Computed values

Crystal & Space group & Case & expt. & Functional & Remark & Result \\
\hline
B2 AlPt & - & - & - & DFT (r2SCAN) & - & electronic density of states near the Fermi level (within about 0.2 eV) 0.306 states/eV per atom; Fermi velocity averaged over the Fermi surface 10.81 10⁵ m/s \\
Heusler Co2GaMn & - & - & ordered moment = 3 μB (L21, for Mn) & DFT (PBE) & - & electronic density of states near the Fermi level (within about 0.2 eV) 0.586 states/eV per atom; Fermi velocity averaged over the Fermi surface 2.040 10⁵ m/s; spin polarization ratio near the Fermi energy 67.86 %; maximum spin magnetic moment on a single atom 2.655 μ_B \\
YMnO3 & P63/mmc & on the lattice of ScMnO3 & unstrained YMnO3 (hexagonal, P63cm): ordered moment = 2.9 μB (for Mn, 30 K, neutron powder diffraction) & DFT (PBEsol) & - & electronic density of states near the Fermi level (within about 0.2 eV) 0.132 states/eV per atom; spin polarization ratio near the Fermi energy -30.92 %; maximum spin magnetic moment on a single atom 3.364 μ_B \\
Al5Cu2NiRh2 & No. 12 & +1.6% uniaxial deformation along [010] & - & RPBE & - & electronic density of states near the Fermi level (within about 0.2 eV) 0.336 states/eV per atom; E(ε) − E(0) 2.285 meV/atom; σ (uniaxial, tension positive) 3.135 GPa \\
AuTe2I & Pmma & +1.2% biaxial strain in the (001) plane & - & DFT (r2SCAN) & doubtful & electronic density of states near the Fermi level (within about 0.2 eV) 0.107 states/eV per atom \\
ZrWS4 & P-6m2 & +2% biaxial strain in the (0001) plane & - & DFT (r2SCAN) & doubtful: the average over energy may be far from the value at the Fermi level itself, and can even change the other way & electronic density of states near the Fermi level (within about 0.2 eV) 0.178 states/eV per atom \\
As2In3N & No. 156 & cell parameters taken from In3NP2 & - & LAK & - & electronic density of states near the Fermi level (within about 0.2 eV) 0.079 states/eV per atom \\
CMoNTi & No. 156 & - & - & AM05 & - & electronic density of states near the Fermi level (within about 0.2 eV) 0.358 states/eV per atom \\
CsZr2P2 & I4/mmm & - & - & MS2 & - & electronic density of states near the Fermi level (within about 0.2 eV) 0.473 states/eV per atom \\
TaNb3VN5 & R3m & at 8 GPa & - & DFT (PBEsol) & - & electronic density of states near the Fermi level (within about 0.2 eV) 0.509 states/eV per atom \\
HINi & No. 194 & - & - & DFT (LDA) & doubtful & electronic density of states near the Fermi level (within about 0.2 eV) 0.404 states/eV per atom \\
AlC2GeSc4 & No. 187 & +3% uniaxial deformation along [0001] & - & DFT (r2SCAN) & - & electronic density of states near the Fermi level (within about 0.2 eV) 0.338 states/eV per atom \\